DFT results

formula, space group, system, measured, theory, remark, result
C38-type MnAlGe, -, "uniaxially strained by +1% along [100], zero transverse strain", "MnAlGe (P4/nmm): net moment = 0.567 μB/atom (extrapolated to 0 K, by magnetisation measurements, on a single crystal)", DFT (PBEsol), -, magnetization M 0.59 Bohr magnetons per atom
TiNbCo6, Fm-3m, -, -, PET-OMat-S (machine-learned potential), -, volume 11.8 A^3/atom
MgY₃Ga₂, #123, -, -, HSE06 hybrid DFT, -, lowest optical phonon frequency at Γ (imaginary shown as negative) 83.90 cm⁻¹
Au₉InSn₂, #187, -, -, r2SCAN meta-GGA, -, density of states within about 0.4 eV of the Fermi energy 0.300 states/eV per atom
CoNi₅, #12, +2% (001) biaxial strain, -, DFT (PBEsol), -, magnetization M 0.80 Bohr magnetons per atom
NaInMoF₆, #149, -, -, r2SCAN meta-GGA, doubtful: the cell isn't fully relaxed, calculated energy gap 0.00 eV
Nb₂MoReTe₈, #156, -, -, rVV10, "doubtful: the cells may be in different spin or electronic states, so their differences needn't come from the stated change", magnetization M 0.04 Bohr magnetons per atom
CdPb4SeTe4, Imm2, -, -, r²SCAN+rVV10, -, calculated energy gap 0.98 eV
C8H18N2Te4, C2/m, -, -, SevenNet-l3i5+D3(BJ) (machine-learned potential), doubtful: it relaxed to a cell whose proportions differ from the given one's by over 8%, E_form -0.03 eV per atom
VFe₂Al, #123, -, -, TPSS, -, density of states within about 0.2 eV of the Fermi energy 0.437 states/eV per atom; Fermi velocity averaged over the Fermi surface 1.902 10⁵ m/s
UGeO₄, #141, -, -, r2SCAN meta-GGA, -, maximum site-projected spin moment 1.984 μ_B
SrMgPd₂Si₂, #164, -, -, DFT-LDA, -, calculated energy gap 0.00 eV